DFT results

Task: estimate the PBE result for a (010) film of Ca2AgSi (≈8-Å-thick layer with the outermost Ag substituted by Hg, indices in the ordered crystal's lattice basis).
Answer: work function 3.0 eV

Task: estimate the PBEsol result for a (11-20)-oriented surface of CoNiSi4 (space group R-3m, #166) (thickness t = 3.8 Å).
Answer: work function 4.7 eV

Q: What does PW91 give for a sheet of HfSnS2Se2?
A: The work function is 6.1 eV.

Task: estimate the PBE result for a (100)-oriented surface of Co3Pd (space group Imm2, #44) (thickness t = 3.9 Å).
Answer: work function 4.3 eV

Q: What does PBE give for a (110) film of Mo (about 9 Å thick, with W for the outermost Mo)?
A: The work function is 4.8 eV.

Q: What does PBEsol give for a (110)-oriented surface of HfTi2N3 (space group I4/mmm, #139) (thickness t = 8.7 Å)?
A: The work function is 2.5 eV.

Task: estimate the PBEsol result for a (11-20)-oriented surface of GaVGe2 (space group P3m1, #156) (thickness t = 6.2 Å) (remark: doubtful: the cell's symmetry or starting geometry may have kept it from a lower structure).
Answer: work function 4.4 eV

Q: What does PBE give for a (11-20)-oriented surface of TaWN2 (space group P-6m2, #187) (thickness t = 7.3 Å)?
A: The work function is 4.5 eV.

Q: What does PBE+D3 give for a (11-20)-oriented surface of BaSi2 (space group P6/mmm, #191) (thickness t = 8.2 Å)?
A: The work function is 3.3 eV.

Q: What does LDA give for a (010)-oriented surface of ordered NiGe0.5Si0.5 (space group Pmc21, #26) (thickness t = 5.7 Å)?
A: The work function is 4.5 eV.

Q: What does PBEsol give for a (111)-oriented surface of IrSi2 (space group Fm-3m, #225) (thickness t = 6.6 Å)?
A: The work function is 5.0 eV.

Q: What does r2SCAN give for a (010)-oriented surface of Ni3Te2 (space group P21/m, #11) (thickness t = 5.7 Å)?
A: The work function is 4.7 eV.

Q: What does LDA give for a (111)-oriented surface of Au3Zn (space group Pm-3m, #221) (thickness t = 9.3 Å)?
A: The work function is 5.3 eV.

Q: What does PBEsol give for a (010)-oriented surface of ordered NbAs0.5P0.5 (space group Imm2, #44) (thickness t = 6.9 Å)?
A: The work function is 4.8 eV.

Task: estimate the WC result for a sheet of TaWS4.
Answer: work function 5.8 eV

Task: estimate the vdW-DF-C09 result for the (001) surface of Ta2NbSi6 (space group C222) (19.8 Å film).
Answer: work function 4.2 eV

Q: What does PBEsol give for a sheet of HfPtSe2Te2 (remark: doubtful)?
A: The work function is 4.4 eV.

Q: What does r2SCAN give for the (110) surface of Ti3Co2NiSi3 (space group Amm2) (7.0 Å film)?
A: The work function is 4.2 eV.

Task: estimate the LDA result for the (001) surface of VSi2 (space group Fddd) (8.3 Å film).
Answer: work function 4.4 eV
In experiments on VSi2 (P6422), the work function is 4.63 eV (photoemission in ultrahigh vacuum).

Task: estimate the PBEsol result for a (010)-oriented surface of FeSb2 (space group Pnnm, #58) (thickness t = 9.6 Å) (remark: doubtful).
Answer: work function 4.7 eV

Q: What does PBE give for a (0001)-oriented surface of FeCo2 (space group P-3m1, #164) (thickness t = 18.5 Å)?
A: The work function is 5.0 eV.

Q: What does PBE give for a (001)-oriented surface of Ti2C (space group Fd-3m, #227) (thickness t = 4.3 Å)?
A: The work function is 3.8 eV.

Task: estimate the PBEsol result for the (11-20) surface of In2PSb (space group R-3m) (7.9 Å film).
Answer: work function 4.6 eV

Q: What does PBE give for a sheet of 3R-Ta2CS2 (1-layer)?
A: The work function is 5.4 eV.

Task: estimate the r2SCAN result for a (110)-oriented surface of TiFe (space group Pm-3m, #221) (thickness t = 12.4 Å) (remark: doubtful).
Answer: work function 4.5 eV

Q: What does PBEsol give for the (110) surface of NiCu2Al (space group F-43m) (6.0 Å film)?
A: The work function is 4.9 eV.

Task: estimate the PW91 result for a sheet of NbSnS2Se2 (space group Cm, #8) (1-layer) (remark: doubtful).
Answer: work function 5.4 eV

Task: estimate the r2SCAN result for the (010) surface of TaW (space group P2/m) (15.9 Å film).
Answer: work function 4.8 eV

Q: What does r2SCAN give for a (11-20)-oriented surface of CrNbC2 (space group P-6m2, #187) (thickness t = 8.7 Å) (remark: doubtful)?
A: The work function is 3.8 eV.

Task: estimate the PBE result for a (0001)-oriented surface of Ta2MoCo9 (space group R-3m, #166) (thickness t = 18.4 Å).
Answer: work function 4.7 eV

Q: What does r2SCAN+D3(BJ) give for a sheet of WSSe (space group P3m1) (4 layers) (remark: doubtful)?
A: The work function is 3.4 eV.

Task: estimate the BLYP result for a (0001) film of Al (about 7 Å thick, with In for the outermost Al) (remark: doubtful).
Answer: work function 3.5 eV